DFT results

[PBE+D4] As2SeTe2 [R-3m] (remark: without LO-TO splitting): ω_max(Γ) = 221 cm^-1
[PET-OMat-S (machine-learned potential)] Ce2TeS [P4/mmm] (remark: without LO-TO splitting): ω_max(Γ) = 193 cm^-1
[PET-OMat-S (machine-learned potential)] β-MoGe2 [I4/mmm], -1% (001) biaxial strain (remark: without LO-TO splitting): ω_max(Γ) = 242 cm^-1
[DFT (LDA)] wurtzite InSb, +1.5% strain along the [1-100] axis, no transverse cell relaxation (remark: without LO-TO splitting): ω_max(Γ) = 182 cm^-1 [expt.: unstrained InSb (F-43m): highest zone-centre phonon 179.5 cm⁻¹ (300 K, THz-TDS and far-FTIR reflectivity)]
[SevenNet-l3i5 (machine-learned potential)] RuCoCu2 [Fm-3m] (remark: without LO-TO splitting): ω_max(Γ) = 254 cm^-1
[CHGNet 0.3.0 (machine-learned potential)] NbSe2, 2D sheet, at the lattice parameters of MoSe2 (remark: without LO-TO splitting): ω_max(Γ) = 236 cm^-1
[DFT (r2SCAN)] gamma-TiH [P42/mmc] (remark: without LO-TO splitting): ω_max(Γ) = 1437 cm^-1
[rev-vdW-DF2] PbGeBr6 [P312], at the lattice parameters of PbSnBr6 (remark: without LO-TO splitting): ω_max(Γ) = 203 cm^-1
[MACE-MPA-0 (machine-learned potential)] CaCl2-type CaBr2 [Pnnm] (remark: doubtful; without LO-TO splitting): ω_max(Γ) = 196 cm^-1
[PBEsol+D4] CaO, +1% (001) biaxial strain (remark: without LO-TO splitting): ω_max(Γ) = 295 cm^-1 [expt.: unstrained CaO (Fm-3m): highest zone-centre phonon 311 cm⁻¹]
[DFT-PBE] InAlAsBi [R3m], at the lattice parameters of InAlAsSb (remark: without LO-TO splitting): ω_max(Γ) = 347 cm^-1
[DFT-PBE] NbC [P-6m2], at the lattice parameters of NbN (remark: without LO-TO splitting): ω_max(Γ) = 557 cm^-1 [expt.: unstrained NbC (Fm-3m): zone-centre TO phonon 17 THz (zone-centre optical mode, TO and LO not distinguished)]
[DFT-PBEsol] cubic BaF2 [Fm-3m] (remark: without LO-TO splitting): ω_max(Γ) = 246 cm^-1 [expt.: highest zone-centre phonon 240.9 cm⁻¹ (fluorite, single crystal, 300 K, Raman spectroscopy)]
[PBE+D3(BJ)] PtS2 [P-3m1] (remark: without LO-TO splitting): ω_max(Γ) = 332 cm^-1 [expt.: PtS2 (P-3m1): highest zone-centre phonon 343 cm⁻¹ (film, Raman)]
[rev-vdW-DF2] B3PAs2 [Imm2], +2.4% equibiaxial strain in (100), other strain components zero (remark: without LO-TO splitting): ω_max(Γ) = 708 cm^-1
[DFT-PBE] Sn3SeTe2 [P-3m1], +2.4% biaxial strain in the (0001) plane (remark: without LO-TO splitting): ω_max(Γ) = 130 cm^-1
[DFT-PBEsol] cubic ZrO2, at 16 GPa (remark: without LO-TO splitting): ω_max(Γ) = 620 cm^-1 [expt.: ZrO2 (monoclinic, P21/c) at ambient pressure: highest zone-centre phonon 753 cm⁻¹ (powder, Raman spectroscopy)]
[DFT-PBEsol] CdZn2O3 [Imm2], -1.5% (001) biaxial strain (remark: without LO-TO splitting): ω_max(Γ) = 534 cm^-1
[DFT-PBEsol] rosiaite-type SrSb2O6 (remark: without LO-TO splitting): ω_max(Γ) = 648 cm^-1
[DFT-PBE] vacancy-ordered double perovskite Rb2TiCl6 [Fm-3m] (remark: without LO-TO splitting): ω_max(Γ) = 315 cm^-1
[MACE-MPA-0+D3(BJ) (machine-learned potential)] Li2TaAsO6 [R-3] (remark: without LO-TO splitting): ω_max(Γ) = 846 cm^-1
[PET-MAD-S 1.6 (machine-learned potential)] Cd3SeTe2 [P3m1], at 4.5 GPa (remark: without LO-TO splitting): ω_max(Γ) = 201 cm^-1
[PET-OMat-S+D3(BJ) (machine-learned potential)] InSb3Se2Te4 [Cm] (remark: without LO-TO splitting): ω_max(Γ) = 175 cm^-1
[DFT-PBEsol] BaIn2Si2 [P4mm] (remark: without LO-TO splitting): ω_max(Γ) = 294 cm^-1